Calculated properties

With r²SCAN, we obtain for AuSTeY [R3̄m] a formation energy per atom of -1.25 eV atom⁻¹. Calculations on Ba₄CdTe₅ [I4/mmm] (on the lattice of Ba4SrTe5) with HSE (remark: without LO-TO splitting) yield a highest Γ-point phonon frequency of 148 1/cm. With r²SCAN+D3(BJ)-ATM+SOC, we obtain for InPd₃Pt₄ [I4/mmm] (on the lattice of Pt4Pd3Al) an electronic DOS in a window of about ±0.2 eV centered on the Fermi energy of 1.060 states/eV per atom. With PBEsol+SOC, we obtain for GeMnN₂ [P6₃/mmc] a magnetization M of 0.58 μB/atom. Calculations on CMoNTi [I4̄m2] with WC yield a computed E_gap of 0.00 eV. Calculations on Pb₅SnTe₆ [C2/m] (+2.25% biaxial strain in the (100) plane) with HISS yield a computed E_gap of 0.82 eV. Calculations on Hg₄Se₃SnTe₂ [R3m] with r²SCAN yield a volume per atom of 26.1 A^3/atom. Calculations on Cu₂LiS₄Sb [I4̄2m] with HSE12 yield a volume per atom of 20.4 A^3/atom. With GGA-PBEsol, we obtain for BeCd₄Te₅ [Imm2] a min. optical phonon freq. at Γ (imag. as negative) of 29.94 1/cm. Calculations on Al5N2Sb3 [Imm2] with HSE yield a volume per atom of 19.5 A^3/atom. With GFN1-xTB (tight binding), we obtain for SeZr₂ [P6₃/mmc] (remark: doubtful: it relaxed to a cell whose proportions differ from the given one's by over 8%) a volume per atom of 26.8 A^3/atom. In experiments on SeZr2 (Pnnm), the volume is 19.91 Å³/atom (diffraction). With GGA-PBEsol, we obtain for BaLiN [I4mm] a volume per atom of 18.7 A^3/atom. With LDA, we obtain for CoFeSnV [F4̄3m] a min. optical phonon freq. at Γ (imag. as negative) of 160.7 1/cm. Calculations on Au₂InPd [I4̄m2] with r²SCAN yield an intrinsic resistivity at 300 K of 10.0 μΩ cm. With GGA-PBEsol, we obtain for Ti2AgAl3 [Cmmm] (-1.5% biaxial strain in the (010) plane) an electronic DOS in a window of about ±0.2 eV centered on the Fermi energy of 0.484 states/eV per atom, an elastic strain energy of 4.847 meV per atom and a half-trace of the in-plane stress tensor (compression negative) of -3.405 GPa. Calculations on HfNW₂ [P4/nmm] with OFR2 yield a formation energy per atom of -0.94 eV atom⁻¹.